DFT results

* AuAgCd2 (Fm-3m): DFT-PBEsol volume 18 Å³ per atom [observed: volume = 18.35 Å³/atom (diffraction)]
* hcp Cd, 2 GPa: WC volume 20 Å³ per atom [observed: Cd (P63/mmc) at ambient pressure: volume = 21.59 Å³/atom (diffraction)]
* KF (Fm-3m): PBE+D3(BJ) volume 19 Å³ per atom [observed: volume = 19.11 Å³/atom (diffraction)]
* wurtzite ZnSe (P63mc): rSCAN volume 23 Å³ per atom [observed: volume = 22.39 Å³/atom (diffraction)]